According to rSCAN, KAlSiO4 in P31c has a volume of 14 Å³/atom. Measurements on it find a volume of 14.32 Å³/atom (diffraction).

At the GGA-PBEsol level, cubic BaZrO3 in Pm-3m shows a volume of 15 Å³/atom. Experimentally, it has a volume of 14.73 Å³/atom (diffraction).

According to MACE-MPA-0 (machine-learned potential), Ga3PBiSb in Cm has a bulk modulus of 51 GPa.

At the GGA-PBE level, rhombohedral SrNb3C6 in #160 shows a volume of 13 Å³/atom.

According to GGA-PBEsol, monoclinic NbWGe2Si2 in #8 has a lattice constant a of 8.788 Å, a lattice constant b of 3.282 Å, a lattice constant c of 6.566 Å, a density of 9.035 g/cm³, a mean distance to the nearest neighbour of 2.662 Å and a β of the conventional cell of 111.8 °.

At the GFN1-xTB (tight binding) level, monoclinic ordered Ga0.5Al0.5P0.25As0.75 in #8 (ε_[100] = +1%, uniaxial) shows a volume of 23 Å³/atom.

According to PET-OMat-S+D3(BJ) (machine-learned potential), HgFeAl4Se8 in F-43m (+2.25% biaxial strain in the (001) plane) has a volume of 22 Å³/atom.

According to r2SCAN+rVV10, tetragonal ordered Mg0.5Cd0.5PbO2 in #107 ((001) plane strained biaxially by +1.6%, remaining dimensions unchanged) has a mean distance to the nearest neighbour of 2.194 Å, a shortest distance from Pb to its first shell of neighbours of 2.347 Å and a longest distance from Pb to its first shell of neighbours of 2.361 Å.

According to PBE+D3(BJ), moissanite-6H (SiC) (relaxed from P63mc) has a computed band gap of 2.0 eV. Measurements on it find a band gap of 2.9 eV (6H, 300 K, indirect).

According to GFN1-xTB (tight binding), PbSi4C5 in I-4m2 has a volume of 12 Å³/atom.

According to PET-OMat-S (machine-learned potential), trigonal ordered Al0.5Ga1.5NP in #156 (biaxial ε_∥ = +2.4%, (0001) plane) has a volume of 17 Å³/atom.

According to GGA-PBE, Sr3MgPtO6 in R-3c (-2.4% uniaxial strain along [1-100], other dimensions held) has an energy relative to the unstrained cell of 5.229 meV/atom and a uniaxial stress, positive in tension of -4.807 GPa.

At the r2SCAN+rVV10 level, orthorhombic HfTi2WO8 in #44 shows a computed band gap of 0.0 eV.

According to PET-OMat-S (machine-learned potential), monoclinic ordered Ga0.2Al0.8Sb in #8 has a bulk modulus of 49 GPa.

At the GGA-PBE level, Sr3Fe2O5Br2 in I4/mmm shows a net moment of 0.7 μB/atom.

According to GGA-PBEsol, HfZr2Cr in Pmmm (-3% biaxial strain in the (010) plane) has a volume of 19 Å³/atom.